Computed values

We ran AM05 on hexagonal YCuIn in #194 and found that its volume is 20.9 Å³/atom.

We ran GGA-PBEsol on triclinic Bi5SbWO12 in #1 and found that its longitudinal speed of sound in a polycrystal is 3.620 km/s, its transverse speed of sound in a polycrystal is 1.797 km/s and its elastic Debye temperature is 243.3 K.

We ran rVV10 on trigonal Hf2TiSe4Te2 in #156 (+4.5% [11-20]/[0001] shear strain) and found that its lowest optical phonon at the zone centre (negative if imaginary) is 13.35 cm⁻¹.

When Sn4Se7S in R3m is calculated with PBEsol+D3(BJ), the electron effective mass is 0.33 m_e.

When VSnS2Se2 in P-3m1 is calculated with rVV10, the magnetic moment is 0.17 μB/atom.

When tetragonal Nb7Au in #123 (at 4 GPa) is calculated with r²SCAN, the volume is 17.5 Å³/atom.

We ran GGA-PBEsol on trigonal WTiSi3C5 in #156 (uniaxial strain ε = -2.4% along [11-20]) (remark: without LO-TO splitting) and found that its highest zone-center phonon is 826 cm-1.

When tetragonal HgMg4S5 in #119 is calculated with rev-vdW-DF2, the electron effective mass is 0.23 m_e.

We ran HSE06 on trigonal BaLaPd2P2 in #164 and found that its lowest optical phonon at the zone centre (negative if imaginary) is 68.25 cm⁻¹.

When orthorhombic TaVPt6 in #65 is calculated with HSE06, the lowest optical phonon at the zone centre (negative if imaginary) is 57.57 cm⁻¹.

We ran r²SCAN on FeNi2HgN in P4/mmm (remark: without LO-TO splitting) and found that its highest zone-center phonon is 637 cm-1.

When Li3NbS3Te in R3m (+2% biaxial strain in the (0001) plane) is calculated with GGA-PBEsol, the static dielectric constant is 4.6.

When cubic CsO4Br in #216 is calculated with SevenNet-l3i5 (machine-learned potential), the longitudinal speed of sound in a polycrystal is 2.007 km/s, the transverse speed of sound in a polycrystal is 0.962 km/s and the elastic Debye temperature is 110.7 K.

We ran AM05 on trigonal Y2Pt3PdSi2 in #156 (cell parameters taken from Y2Pt3PdGa2) and found that its calculated band gap is 0.00 eV.

When hexagonal YAuSi in #186 is calculated with HSEsol, the volume is 19.7 Å³/atom. Measurements on it find a volume of 20.03 Å³/atom (diffraction).

When tetragonal Cs2MgI4 in #139 is calculated with LDA, the mean electronic relative permittivity is 3.468, the long-wavelength refractive index (mean over directions) is 1.862 and the birefringence (extraordinary less ordinary index) is -0.039.